{"formula": "PdNi3", "sg": "No. 65", "case": "uniaxially strained by +1% along [001]", "experimental value": "unstrained Ni0.75Pd0.25 (alloy, Fm-3m): saturation moment per atom 0.59 μB", "xc": "DFT-PBEsol", "net moment [μB per atom]": 0.6}
{"formula": "TaMoGeSi3", "sg": "No. 99", "xc": "DFT-PBE", "density of states within about 0.2 eV of the Fermi level [states/eV per atom]": 0.235}
{"formula": "cubic PbTiO3", "sg": "Pm-3m", "case": "started as Pmmm", "experimental value": "PbTiO3 (P4mm): formation enthalpy -1194 kJ/mol, or -2.476 eV/atom (298 K, Kubaschewski's thermochemical tables)", "xc": "DFT-PBE", "energy of formation [eV per atom]": -2.3}
{"formula": "ordered In0.5Ga0.5Se", "case": "atomically thin sheet, isotropic in-plane strain of -0.75%", "xc": "DFT-HSE06", "remark": "doubtful", "electron affinity [eV]": 4.1}